Calculated properties

Pb3HgSTe3 (P3m1); GGA-PBEsol; volume per atom: 36.9 Å^3/atom
SnSSe, two-dimensional structure, +4.8% biaxial strain in its plane; MACE-MPA-0 (machine-learned potential); lowest optical-branch frequency at the BZ center (negative for an imaginary mode): 130.6 cm⁻¹
6H-SiC (P6₃mc), started as P63mc (form 1); MEAM (force field); total energy with respect to the P3m1 structure: 0.52 meV atom⁻¹
ordered AuCl₀.₅I₀.₅ (Amm2); rev-vdW-DF2; volume per atom: 23.1 Å^3/atom
Cs2CdSe2O6 (R-3m), -0.75% biaxial strain in the (10-10) plane; HSE06@PBE; calculated smallest direct gap: 5.739 eV
PdCoSi (P6̄2m); r²SCAN; DOS within ~0.2 eV of EF: 0.875 states/eV per atom
α-LiSiNO, -2.4% uniaxial strain along [010]; vdW-DF-C09; volume per atom: 9.8 Å^3/atom
ordered BiTe₀.₅Se₀.₅ (P3m1); LDA; volume per atom: 30.7 Å^3/atom
rhombohedral LaAlO₃ (R3̄c), +2% uniaxial strain along [0001]; GGA-PBEsol (remark: without LO-TO splitting); highest Γ-point phonon frequency: 744 cm⁻¹
β-Si₃N₄, -0.75% uniaxial strain along [0001]; GGA-PBEsol; harmonic mean of the directional hole effective masses: 1.030 m_e; elastic strain energy: 0.950 meV atom⁻¹; stress along the uniaxial loading direction (positive for tension): -3.751 GPa
GaAlBN3 (P3m1); PET-OMAD-S (machine-learned potential); volume per atom: 9.3 Å^3/atom
HfSnS₄ (Imma); GGA-PBE (remark: without LO-TO splitting); highest Γ-point phonon frequency: 321 cm⁻¹
tetragonal ZrO₂; GGA-PBE; total energy with respect to the P21/c structure: 36.56 meV atom⁻¹
PbSi₂Ge₃ (P3m1); PET-OMat-S (machine-learned potential); lowest optical-branch frequency at the BZ center (negative for an imaginary mode): 36.73 cm⁻¹
SbGaS₂Te (Imm2); PET-OMAD-S (machine-learned potential) (remark: without LO-TO splitting); highest Γ-point phonon frequency: 326 cm⁻¹
CSi₃ (Imm2); GGA-PBEsol; volume per atom: 14.7 Å^3/atom
WS₂ (P2₁/c), -2% uniaxial strain along [001]; PW91; calculated VBM–CBM gap: 0.00 eV [measured: unstrained WS2 (2H, P63/mmc): band gap = 1.3 eV (indirect)]
Y2Co2In (P4/mbm); GGA-PBE; formation energy per atom: -0.29 eV atom⁻¹
ordered Mg₀.₁₂₅Zn₀.₈₇₅Te (Pm), +2.4% uniaxial strain along [100]; GGA-PBEsol; first-shell Mg bond distance (max.): 2.769 Å; strain averaged over the two transverse directions: -0.673 %
hcp Al (P6₃/mmc); MEAM (force field); B0: 78 GPa [measured: Al (Fm-3m): bulk modulus = 77 GPa (approximate value)]
NbVO₄ (P2/m); PBEsol+U (remark: not the ground state); DOS within ~0.4 eV of EF: 0.340 states/eV per atom; highest spin moment of any atom: 1.771 μB
Ni2NH (P-4m2), at 8 GPa; BLYP; volume per atom: 8.4 Å^3/atom
Fe₅MnO₈ (F4̄3m); SevenNet-l3i5 (machine-learned potential); B0: 103 GPa
ordered Cd₀.₅Hg₀.₅S₀.₅Te₀.₅ (P3m1), +1% biaxial strain in the (0001) plane; Stillinger-Weber (force field); volume per atom: 29.5 Å^3/atom
laitakarite (Bi₄Se₃), +1% biaxial strain in the (11-20) plane; PET-OMat-S+D3(BJ) (machine-learned potential); elastic strain energy: 1.102 meV atom⁻¹; mean in-plane stress σ∥ (positive = tensile): 0.593 GPa
WP (P6̄m2), on the lattice of NbP; LDA+SOC; calculated VBM–CBM gap: 0.00 eV [measured: unstrained WP (Pnma): band gap = 0 eV (a metal, no gap)]
B2NP (P-6m2), at 1.5 GPa; vdW-DF; volume per atom: 13.3 Å^3/atom
BaPbSn₂O₆ (P4/mmm); GGA-PBEsol; calculated VBM–CBM gap: 1.07 eV
CrMn2Si (Fm-3m); LDA (remark: doubtful: it includes the strain energy of another functional's geometry); formation energy per atom: -0.40 eV atom⁻¹
ordered Ta₀.₂₅Nb₀.₇₅Co₃ (Pmm2), -2.4% uniaxial strain along [010]; GGA-PBE; DOS within ~0.4 eV of EF: 1.044 states/eV per atom
tetragonal perovskite SrRuO₃ (I4/mcm), +1% uniaxial strain along [110]; LDA; DOS within ~0.2 eV of EF: 0.692 states/eV per atom; spin polarization P close to the Fermi level: -14.99 %; highest spin moment of any atom: 0.958 μB [measured: unstrained SrRuO3 (Pnma): ordered moment = 1.4 μB (for Ru, neutron powder diffraction)]
Zn2SSe (P3m1), +3% biaxial strain in the (11-20) plane; PET-OMat-S (machine-learned potential); elastic strain energy: 13.88 meV atom⁻¹; mean in-plane stress σ∥ (positive = tensile): 3.325 GPa